DFT results

cubic Ca3Y2Si3O12 (space group Ia-3d, No. 230) by HSE06 hybrid DFT → computed lowest direct bandgap 5.67 eV
rhombohedral Ti16C5N3 (space group R-3m, No. 166) by r2SCAN meta-GGA → mass density 4.63 g/cm3, formation energy ΔEcp relative to the most competing phases 36 meV/atom, E_coh per atom 6.29 eV/atom, DOS at EF 0.51 per eV per atom
monoclinic CsAg2BiS3 (space group P2_1/c, No. 14) by r2SCAN meta-GGA → high-frequency dielectric constant ε∞ (r2SCAN) 7.49
monoclinic TlHfF5 (space group P2_1/c, No. 14) by DD-RSH-CAM with spin-orbit coupling → computed lowest direct band-to-band transition energy minus band gap in DD-RSH-CAM 0.06 eV
Cd5SeS4 (space group Cmc21) by HSE06 hybrid DFT → computed band gap 2.07 eV
WPd3 (space group I4/mmm), (101) surface by r2SCAN meta-GGA → specific surface energy 2.33 J/m^2
orthorhombic Dy3NSe3(101) (space group Pnma, No. 62) by r2SCAN+D4 → specific surface energy 0.64 J/m^2
triclinic Li5Nb6O18 (space group P1, No. 1), V_O[0] center, O-rich by r2SCAN meta-GGA → ΔEf -1.03 eV
V5Se4S4 (space group C2/m) by r2SCAN+rVV10 → enthalpy of formation -1.10 eV/atom
CaYBiSe4 (space group P2/m), (111) surface by r2SCAN meta-GGA → IP 4.83 eV
monoclinic Sc2FeSi2 (space group C2/m, No. 12) by r2SCAN+rVV10 → cell volume per atom 16.3 Å³ per atom
orthorhombic Y2AlGe3(103) (space group Pnma, No. 62) by r2SCAN meta-GGA → specific surface energy 0.94 J/m^2
orthorhombic Na2Si2O5 (space group Pna2_1, No. 33) by HSE06 hybrid DFT → computed lowest direct bandgap 6.39 eV
monoclinic Ti5VC4 (space group C2/m, No. 12), He_i center by r2SCAN meta-GGA (remark: in a cell of 20 atoms) → binding energy Eb of one inserted He atom -2.47 eV, volume change on inserting one He atom 5.3 Å³
hexagonal La4Pt3Te (space group P6_3/mmc, No. 194) by r2SCAN+rVV10 → B0 74 GPa
tetragonal NaInTe2 (space group I4/mcm, No. 140) by r2SCANh → computed lowest direct bandgap 1.70 eV, computed E_gap with SO coupling 1.44 eV, mass density 5.14 g/cm3, formation energy ΔEcp relative to the most competing phases 10 meV/atom
rhombohedral Na2Pt3Ga (space group R-3m, No. 166) by r2SCAN meta-GGA → enthalpy of formation -0.57 eV/atom
MnTa2Te6 (space group C2/m) by r2SCAN+rVV10 → cell volume per atom 26.7 Å³ per atom
Ag2Zn2Al (space group C2/c), (112) surface by r2SCAN meta-GGA → non-dissociative CO2 adsorption energy with the r2SCAN functional -0.10 eV
hexagonal Ba3SbBO3 (space group P6_3/mmc, No. 194) by r2SCAN+rVV10 → cell volume per atom 24.4 Å³ per atom
rhombohedral Pd3Te4 (space group R-3m, No. 166) by vdW-DF-cx → enthalpy of formation -0.32 eV/atom
cubic K2Sn2Se3 (space group I2_13, No. 199) by HSE06 hybrid DFT → computed lowest direct bandgap 1.54 eV, computed E_gap with SO coupling 1.30 eV
orthorhombic Mn5FeCo6 (space group Cmmm, No. 65) by r2SCAN meta-GGA → crystal elongation from the Wulff construction 1.005, flatness of the Wulff construction 1, mean surface energy of the equilibrium morphology 2.42 J/m^2, E_form (5 nm NP) 0.077 eV/atom, Wadell sphericity of the Wulff polyhedron 0.97
NbGe (space group Pnma), (110) surface by r2SCAN meta-GGA → specific surface energy 0.87 J/m^2
costibite CoSbS by r2SCAN+rVV10 → B0 124 GPa
rhombohedral BaPb3Bi (space group R3m, No. 160) by r2SCAN meta-GGA → enthalpy of formation -0.36 eV/atom
monoclinic HfTeO5 (space group Cc, No. 9) by r2SCAN meta-GGA → high-frequency dielectric constant ε∞ (r2SCAN) 4.43
orthorhombic Ti3ZnO (space group Cmcm, No. 63) by r2SCAN+rVV10 → B0 163 GPa
orthorhombic Ti3SnO(130) (space group Cmcm, No. 63) by r2SCAN meta-GGA → non-dissociative NH3 adsorption energy with the r2SCAN functional -1.08 eV
orthorhombic Li3AsO4 (space group Pmn2_1, No. 31) by r2SCAN+rVV10 → enthalpy of formation -2.12 eV/atom; vs experiment: formation enthalpy -1702 kJ/mol, or -2.205 eV/atom (298 K, Barin's thermochemical tables)
triclinic Bi8MoAs7S24 (space group P1, No. 1) by HSEsol → largest atomic magnetic moment 1.80 μB, net magnetization 0.00 T
orthorhombic PtSiSb (space group Pbca, No. 61) by r2SCAN meta-GGA → high-frequency dielectric constant ε∞ (r2SCAN) 26.16